Simulation summary

crystal  symmetry  system  method  remark  result  lab value
Pb₂SnTiO₆  R3m, No. 160  -0.8% strain applied along the [0001] axis  PBE  -  V/N 13 Å³ per atom  -
SnGeTe2  Pmn21  -0.75% biaxial strain in the (010) plane  rVV10  -  unit cell dimension a 4.364 angstrom; length of lattice vector b 12.30 angstrom; c 4.717 angstrom; calculated density 5.859 g/cc; average distance from each atom to its closest neighbor 2.917 angstrom; distance from tellurium to the closest atom in its first coordination shell 2.810 angstrom  -
ordered Cd₀.₆Zn₀.₄S₀.₈Se₀.₂  R3m, No. 160  -  PBE  -  conduction-band effective mass 0.11 m_e  -
SnGe  F-43m  -  SevenNet-l3i5 (machine-learned potential)  -  transverse acoustic velocity v_T in polycrystalline form 1.683 km/s; elastic Debye temperature θ_D 184.0 K  -
Ba₂TiSnO₆  Fm3̄m, No. 225  (001) in-plane biaxial strain of +0.8%  PBEsol  -  strain energy E_s 1.520 meV per atom; average in-plane stress (tensile positive) 2.526 GPa  -
GeO2  Ima2  -  LDA  doubtful  reciprocal of the direction-averaged inverse hole effective mass 4.573 m_e  -
Cd₂ZnSe₃  I4̄m2, No. 119  (001) in-plane biaxial strain of -3%  PBE  -  V/N 27 Å³ per atom  -
defect chalcopyrite HgGa₂Se₄  I4̄, No. 82  (001) in-plane biaxial strain of +2%  r2SCAN  -  V/N 27 Å³ per atom  -
YScAl₂N₄  P2/m, No. 10  (001) in-plane biaxial strain of -1%  optB88-vdW  -  strain energy E_s 3.414 meV per atom; average in-plane stress (tensile positive) -5.172 GPa  -
Rb2SiBrI5  I4mm  -  PBEsol  -  enthalpy of formation -1.1 eV per atom  -
cubic double perovskite Sr₂ZnWO₆  -  8 GPa  PBE  -  V/N 12 Å³ per atom  Sr2ZnWO6 (Fm-3m) at ambient pressure: volume 12.59 Å³/atom (diffraction)
ordered AlP₀.₆As₀.₄  R3m, No. 160  (0001) in-plane biaxial strain of +4.5%  PBEsol  -  conduction-band effective mass 0.33 m_e  -
ordered Ge₀.₇₅Si₀.₂₅  P4̄m2, No. 115  -  LDA  -  V/N 22 Å³ per atom  -
Cr₃MnSi₄  R3, No. 146  -  PBEsol  -  density of states N(E) averaged over approximately E_F ± 0.2 eV 1.004 states/eV per atom; spin polarization near the Fermi level 9.47 %  -
cubic perovskite BiAlO₃  -  -  MACE-MPA-0+D3(BJ) (machine-learned potential)  -  enthalpy of formation -2.3 eV per atom  -
Mo2GeC  P3m1  -  PBE  doubtful  density of states at the Fermi energy 0.552 states/eV per atom  -
Fe2Co3Ni  P3m1  -  LDA  -  magnetization M 1.7 μB/atom  -
RuNiAl3  I4mm  -  PET-OMat-S (machine-learned potential)  -  enthalpy of formation -0.6 eV per atom  -
Pb₂ScTaO₆  Fm3̄m, No. 225  at the lattice parameters of Pb₂TlTaO₆  PBE  -  average distance from each atom to its closest neighbor 2.237 angstrom; mean distance d_avg of the 6 nearest atoms from the Sc site 2.169 angstrom  -
ordered Sn₀.₅Si₀.₅Ge₄C  Cm, No. 8  (010) in-plane biaxial strain of -1.6%  r2SCAN+rVV10  -  density of states N(E) averaged over approximately E_F ± 0.4 eV 0.078 states/eV per atom  -
HfTaNb₄N₆  Pm, No. 6  -3.6% strain applied along the [010] axis  r2SCAN  -  density of states N(E) averaged over approximately E_F ± 0.4 eV 0.268 states/eV per atom; strain energy E_s 24.52 meV per atom; uniaxial stress (tension positive) -19.99 GPa  -
ordered WSe₁.₅Te₀.₅  P3̄m1, No. 164  P3̄m1 atomic arrangement with 20% mixed pairs  PET-OMat-S+D3(BJ) (machine-learned potential)  -  enthalpy of formation -0.4 eV per atom  -
NiSi₂  Fm3̄m, No. 225  -  optB86b-vdW  -  elastic stiffness coefficient c44 67.77 GPa; Poisson's ratio (Hill) 0.355; polycrystalline P-wave velocity 6.612 km/s; transverse acoustic velocity v_T in polycrystalline form 3.138 km/s; elastic Debye temperature θ_D 443.2 K  -
ordered Ba₀.₅Sr₀.₅Zr₀.₅Ti₀.₅O₃  Pmm2, No. 25  -1.5% strain applied along the [001] axis  PBE  -  strain energy E_s 1.627 meV per atom; uniaxial stress (tension positive) -2.362 GPa  -